* strontium chloride SrCl$_2$ (space group I4$_1$/amd): PBEsol ε$_s$ 5.3 [measured: SrCl2 (Fm-3m): static permittivity = 9.19 (298 K)]
* rock-salt SnSe (space group Fm$\bar{3}$m), -1.5% uniaxial strain along [001]: LDA E$_{strained}$ − E$_{unstrained}$ 3.029 meV/atom, applied uniaxial stress (σ > 0 for tension) -2.538 GPa
* 3R-TaS$_2$: LDA DOS within ~0.2 eV of E$_F$ 0.760 states/eV per atom, average Fermi velocity 2.799 10⁵ m/s
* Bi$_2$Au$_2$PNCl$_2$ (space group R3m), at 1.5 GPa: rVV10 DOS within ~0.2 eV of E$_F$ 0.316 states/eV per atom
* CsCl-type AlRu, +1.2% biaxial strain in the (001) plane: revTPSS (remark: without LO-TO splitting) highest optical phonon frequency at Γ 321 cm⁻¹
* In$_2$SSe$_2$ (space group P3m1): MACE-MPA-0+D3(BJ) (machine-learned potential) atomic volume 24.9 Å^3/atom
* ringwoodite (Mg$_2$SiO$_4$): PBEsol effective mass of electrons 0.38 m0
* ordered Si$_{0.5}$Sn$_{0.5}$ (space group P3m1): PBE atomic volume 27.9 Å^3/atom
* AlYO3 (space group P3m1), -1% biaxial strain in the (0001) plane: PET-OMat-S (machine-learned potential) E$_{strained}$ − E$_{unstrained}$ 2.414 meV/atom, average in-plane stress (tensile positive) -3.132 GPa
* TiSeTe, two-dimensional (2D) nanosheet, on the lattice of HfSeTe: PBE (remark: doubtful) work function φ 4.93 eV
* gold silver indium antimonide AuAg$_8$In$_2$Sb (space group Amm2), -1.6% biaxial strain in the (001) plane: PBE unit-cell edge length a 4.119 Å, lattice parameter b 6.057 Å, lattice constant c 18.55 Å, volumetric mass density 10.13 g cm⁻³, mean nearest-neighbour distance 2.944 Å, shortest bond length from Sb to its first coordination sphere 3.010 Å
* ordered In$_{0.4}$Al$_{0.6}$As (space group R3m), +2% biaxial strain in the (0001) plane: LAK atomic volume 26.8 Å^3/atom
* indium phosphide InP: PBE volumetric mass density 4.579 g cm⁻³, mean nearest-neighbour distance 2.580 Å, unit-cell edge length a 5.958 Å, average distance from the In site to its 4 nearest neighbors 2.580 Å [measured: density = 4.79 g/cm³ (theoretical density), a = 5.869 Å (zincblende, table headed low temperature)]
* cadmium tin chloride CdSnCl$_4$, two-dimensional (2D) nanosheet: PBE CBM depth below vacuum 3.78 eV
* ordered Sn$_{0.2}$Si$_{0.8}$ (space group Cm), +0.5% biaxial strain in the (010) plane: GFN1-xTB (tight binding) E$_{strained}$ − E$_{unstrained}$ 0.580 meV/atom, average in-plane stress (tensile positive) 0.778 GPa
* TiO2-II (space group Pbcn), -0.75% biaxial strain in the (100) plane: GFN1-xTB (tight binding) (remark: doubtful) effective mass of electrons 4.03 m0 [measured: unstrained TiO2 (anatase, I41/amd): electron mass = 1 m_e (smallest effective mass, slightly oxygen-deficient)]
* HfCs$_2$Cl$_3$I$_3$ (space group R3m): PBEsol calculated smallest valence-to-conduction band gap at the same k-point 2.478 eV
* hexagonal WO$_3$ (space group P6/mmm): PBE ΔH$_f$ -2.12 eV per atom [measured: WO3 (P21/c): formation enthalpy = -842.9 kJ/mol]
* Ti$_2$SrGeO$_6$ (space group P4/mmm), at 2 GPa: B3LYP calculated band gap 3.72 eV
* indium iron oxide InFeO$_3$ (space group R3c), spins ferromagnetic: r²SCAN DOS within ~0.2 eV of E$_F$ 0.366 states/eV per atom, degree of spin polarisation around E$_F$ -35.13 %, largest atomic spin magnetic moment 3.897 μB
* intermetallic MnFe$_2$Ga (space group I4/mmm), +1.5% biaxial strain in the (001) plane: PBEsol magnetic moment 0.00 Bohr magnetons per atom
* high quartz (SiO$_2$): PBEsol E − E(P6322) -16.61 meV/atom
* Sr2HfTiO6 (space group Pmm2): PBEsol ΔH$_f$ -3.36 eV per atom
* Mo2SSe3 (space group P-6m2): PET-OMAD-S+D3(BJ) (machine-learned potential) ΔH$_f$ -0.79 eV per atom